IrCoRu2Mo2Si6 [Fmm2] was studied in PET-OMAD-S (machine-learned potential) (remark: without LO-TO splitting), where its maximum zone-center phonon frequency (no LO-TO splitting) equals 379 1/cm.
Within MACE-MPA-0+D3(BJ) (machine-learned potential), O1-nickel dioxide (+2.4% shear strain between [1-100] and [0001]) (remark: doubtful: it relaxed to a cell whose proportions differ from the given one's by over 8%; without LO-TO splitting) is found to have a maximum zone-center phonon frequency (no LO-TO splitting) of 609 1/cm.
Al2AgLiTe4 [I-4] was studied in DFT (r2SCAN) (remark: without LO-TO splitting), where its maximum zone-center phonon frequency (no LO-TO splitting) equals 327 1/cm.
Ni4TaHfSi4 [Cmmm] (at 10 GPa) was studied in hybrid DFT (HSE06) (remark: without LO-TO splitting), where its maximum zone-center phonon frequency (no LO-TO splitting) equals 578 1/cm.
Within DFT-PBEsol, Zn2HgS2Te [Imm2] (remark: without LO-TO splitting) is found to have a maximum zone-center phonon frequency (no LO-TO splitting) of 284 1/cm.
cubic perovskite MoBaO3 (+1.2% biaxial strain in the (001) plane) was studied in PBEsol+U (remark: without LO-TO splitting), where its maximum zone-center phonon frequency (no LO-TO splitting) equals 586 1/cm.
Measurements on BaSi2 (orthorhombic, Pnma) find a highest zone-centre phonon of 486 cm⁻¹ (film, Raman microscopy). BaSi2 [P6/mmm] (-1% uniaxial strain along [11-20]) was studied in BEEF-vdW (remark: without LO-TO splitting), where its maximum zone-center phonon frequency (no LO-TO splitting) equals 406 1/cm.
bismuth dioxide [C2/c] was studied in DFT (r2SCAN) (remark: without LO-TO splitting), where its maximum zone-center phonon frequency (no LO-TO splitting) equals 656 1/cm.
MoSi2-type AlAu2 [I4/mmm] (+1% biaxial strain in the (001) plane) was studied in DFT (LDA) (remark: without LO-TO splitting), where its maximum zone-center phonon frequency (no LO-TO splitting) equals 212 1/cm.
Experimentally, unstrained CeO2 (cubic fluorite, Fm-3m) has a highest zone-centre phonon of 464 cm⁻¹ (ceramic, 300 K, Raman scattering). cubic cerium dioxide (+1.5% biaxial strain in the (111) plane, other dimensions held) was studied in PET-OMat-S+D3(BJ) (machine-learned potential) (remark: without LO-TO splitting), where its maximum zone-center phonon frequency (no LO-TO splitting) equals 409 1/cm.
Within PET-MAD-S 1.6 (machine-learned potential), CaInN [P4/nmm] (remark: without LO-TO splitting) is found to have a maximum zone-center phonon frequency (no LO-TO splitting) of 648 1/cm.
Experiment gives CN (Pbca) a highest zone-centre phonon of 2340 cm⁻¹ (20 K, Raman spectroscopy). Within DFT-PBEsol, CN [Pnnm] (remark: without LO-TO splitting) is found to have a maximum zone-center phonon frequency (no LO-TO splitting) of 1328 1/cm.
In the lab, CdGeAs2 (I-42d) shows a highest zone-centre phonon of 274 cm⁻¹ (at room temperature, by Raman scattering, on a slice of an ingot). chalcopyrite cadmium germanium arsenide was studied in DFT (LDA) (remark: without LO-TO splitting), where its maximum zone-center phonon frequency (no LO-TO splitting) equals 265 1/cm.
Experimentally, unstrained FeSi (cubic B20, P213) has a highest zone-centre phonon of 454 cm⁻¹ (single crystal, 4 K, far-infrared reflectivity). Within MACE-MPA-0 (machine-learned potential), FeSi [P6/mmm] (on the lattice of FeGe) (remark: without LO-TO splitting) is found to have a maximum zone-center phonon frequency (no LO-TO splitting) of 286 1/cm.
Within MACE-MPA-0 (machine-learned potential), Sc3GaC [P63/mmc] (remark: without LO-TO splitting) is found to have a maximum zone-center phonon frequency (no LO-TO splitting) of 559 1/cm.
Within PET-MAD-S 1.6 (machine-learned potential), ZnCuSr2 [R3m] (+1.2% uniaxial strain along [11-20]) (remark: without LO-TO splitting) is found to have a maximum zone-center phonon frequency (no LO-TO splitting) of 165 1/cm.
Hf3TeSe8 [R-3m] was studied in r²SCAN+rVV10 (remark: without LO-TO splitting), where its maximum zone-center phonon frequency (no LO-TO splitting) equals 228 1/cm.
TaTi7C4 [R3m] was studied in DFT-PBEsol (remark: without LO-TO splitting), where its maximum zone-center phonon frequency (no LO-TO splitting) equals 740 1/cm.
Within hybrid DFT (HSE06), CaBa4Te5 [I4/mmm] (on the lattice of Sr4CaTe5) (remark: without LO-TO splitting) is found to have a maximum zone-center phonon frequency (no LO-TO splitting) of 199 1/cm.
Within DFT (r2SCAN), B2 PdCu [Pm-3m] (at 8 GPa) (remark: without LO-TO splitting) is found to have a maximum zone-center phonon frequency (no LO-TO splitting) of 234 1/cm.
B2 InRh (-1% biaxial strain in the (001) plane) was studied in SevenNet-0 (machine-learned potential) (remark: without LO-TO splitting), where its maximum zone-center phonon frequency (no LO-TO splitting) equals 156 1/cm.
Measurements on LiO (P63/mmc) find a highest zone-centre phonon of 788 cm⁻¹ (powder, Raman). lithium peroxide [P4_2/mnm] was studied in PET-OMat-S (machine-learned potential) (remark: without LO-TO splitting), where its maximum zone-center phonon frequency (no LO-TO splitting) equals 841 1/cm.
AgAuZrHf [P4mm] was studied in PET-MAD-S 1.6 (machine-learned potential) (remark: without LO-TO splitting), where its maximum zone-center phonon frequency (no LO-TO splitting) equals 185 1/cm.
Experiment gives unstrained SiO2 (rutile (stishovite), P42/mnm) a highest zone-centre phonon of 967 cm⁻¹ (Raman scattering). Within Tersoff (force field), silica [C2] (-2.4% biaxial strain in the (010) plane, other dimensions held) (remark: without LO-TO splitting) is found to have a maximum zone-center phonon frequency (no LO-TO splitting) of 1282 1/cm.